compound; symmetry; case; theory; calculated band gap [eV]; experiment
(010)-oriented orthorhombic ordered Zr0.5Ti0.5O2 surface; #18; film 10.3 angstroms in thickness; HSE06 hybrid DFT; 4.4; bulk Zr0.5Ti0.5O2 (alloy, Pbcn): band gap = 3.65 eV (diffuse reflectance at room temperature)
orthorhombic ordered In0.5Ga0.5As0.5Sb0.5; #25; -; r2SCAN meta-GGA; 0.0; -
(11-20)-oriented trigonal ordered In0.5Ga0.5Sb surface; #156; film 4.5 angstroms in thickness; DFT-LDA; 1.3; bulk In0.5Ga0.5Sb (alloy, F-43m): band gap = 0.43 eV
(11-20)-oriented trigonal Cd2ZnS3 surface; #156; film 4.1 angstroms in thickness; DFT (PBEsol); 2.3; -